crystal, symmetry, system, functional, volume [Å³ per atom], lab value
B3 beryllium selenide, -, at 12 GPa, r²SCAN, 15.3, -
Cu2AgIr, "I-4m2, #119", -, r²SCAN, 13.7, -
CaF2-type nickel disilicide, -, -, GFN1-xTB (tight binding), 15.0, volume 13.17 Å³/atom (diffraction)
alpha-alane (aluminum hydride), -, -, PBEsol, 8.0, "AlH3 (Pnnm): volume 9.52 Å³/atom (293 K, diffraction)"
wurtzite cadmium selenide, "P6_3mc, #186", -, PBEsol, 28.3, volume 28.05 Å³/atom (diffraction)
CsCl-type CdSr, -, -, SevenNet-0 (machine-learned potential), 34.0, volume 32.07 Å³/atom (diffraction)
Cu3Nb, "Pm-3m, #221", -, PBEsol, 13.4, -
InTe (indium monotelluride), "Fm-3m, #225", -, r²SCAN, 30.2, volume 29.22 Å³/atom (diffraction)